Simulation summary

## thenardite (Na2SO4) [Fddd], (010) surface, 12.2 Å film
DFT (PBEsol) results
calculated min. direct gap: 4.441 eV

## GaAlO3 [R3c]
HSE06@PBE results
calculated min. direct gap: 5.821 eV
measured: GaAlO3 (alloy, R-3c): band gap 6.45 eV (film, XPS energy-loss onset)

## CsCl (caesium chloride), (110)-oriented film, thickness ≈ 8 Å, Ag substituted for the outermost Cs
DFT (LDA) results
calculated min. direct gap: 0.527 eV

## tetragonal SnSi2Ge3 (100) [I-4m2, tetragonal], slab thickness 8.1 Å, H-passivated
GLLB-SC results
calculated min. direct gap: 1.399 eV

## orthorhombic germanium(II) sulfide [Pnma, orthorhombic]
GLLB-SC results
calculated min. direct gap: 2.010 eV
measured: smallest direct gap 1.7 eV (single crystal, 20 K, photoreflectance)

## monoclinic Al6As2PSb3 [Cm, monoclinic]
hybrid DFT (HSE06) results
calculated min. direct gap: 1.179 eV

## trigonal Sc2CS [P3m1, trigonal]
hybrid DFT (HSE06) results
calculated min. direct gap: 2.138 eV

## Mg2ZnO3 [Immm]
hybrid DFT (HSE06) results
calculated min. direct gap: 4.990 eV

## CdSnS2 [R3m], sheet, 3 layers
rev-vdW-DF2 results
calculated min. direct gap: 0.410 eV

## tetragonal Al2GaInN4 (100) [I-4, tetragonal], 11.5 Å thick layer
HSE06@PBE results
calculated min. direct gap: 1.377 eV

## α-magnesium dihydride (001), 18.0 Å thick layer
r2SCAN+D4 results
calculated min. direct gap: 4.689 eV

## rhombohedral CsICl2 (cesium dichloroiodate) [R-3m, rhombohedral], (10-10) slab, 5.4 Å thick layer
HSE06@PBE results
calculated min. direct gap: 3.233 eV

## monoclinic ordered In0.25Ga0.75Se [Cm, monoclinic]
r2SCAN+D3(BJ) results
calculated min. direct gap: 1.157 eV

## hexagonal ordered GaSe0.5S0.5 [P6_3mc, hexagonal], ultrathin sheet, layer number N = 1
DFT (PBE) results
calculated min. direct gap: 2.304 eV

## monoclinic TiHfN2Cl2 [P2_1/m, monoclinic]
PBE+D3(BJ) results
calculated min. direct gap: 1.097 eV

## orthorhombic ScKBr4 (010) [Cmmm, orthorhombic], 5.3 Å thick layer
DFT (PBEsol) results
calculated min. direct gap: 2.622 eV

## rhombohedral Sb2Te3 (diantimony tritelluride) [R-3m, rhombohedral], ultrathin sheet, layer number N = 1
hybrid DFT (HSE06) results
calculated min. direct gap: 1.237 eV

## α-molybdenum(IV) telluride, ultrathin sheet, 2 monolayers
HSE06@PBE results
calculated min. direct gap: 1.575 eV
measured: MoTe2 (P63/mmc): smallest direct gap 1.06 eV (roughly, as the A exciton's energy, at an unstated temperature, by spectroscopic ellipsometry, on exfoliated multilayer flakes)

## cubic aluminum monophosphide
HSEsol results
calculated min. direct gap: 3.904 eV
measured: smallest direct gap 3.6 eV (298 K)

## trigonal ordered Mg0.5Zn0.5O (11-20) [P3m1, trigonal], 4.9 Å thick layer
HSE06@PBE results
calculated min. direct gap: 3.871 eV
measured: Mg0.5Zn0.5O (alloy, P63mc): band gap 4.5 eV (film)

## diamond-cubic germanium (111), slab thickness 9.8 Å, H-passivated
PBE+D3(BJ) results
calculated min. direct gap: 0.481 eV

## ZrO2 [P42/nmc], (101) surface, 14.7 Å film
hybrid DFT (HSE06) results
calculated min. direct gap: 5.405 eV
measured: ZrO2 (tetragonal, P42/nmc): smallest direct gap 5.87 eV (film, nanostructure, 5 nm layers in Al2O3 nanolaminate, Al2O3 absorption subtracted, optical transmission and reflection)

## monoclinic TaInS2Se2 [Pm, monoclinic], ultrathin sheet, 2 monolayers
hybrid DFT (HSE06) results
calculated min. direct gap: 0.632 eV

## alpha-quartz SiO2 [P3121], (0001) surface, 10.9 Å film
HSEsol results
calculated min. direct gap: 5.413 eV
measured: bulk SiO2 (P42/mnm): optical gap 8.75 eV (single crystal, 290 K, optical absorption threshold)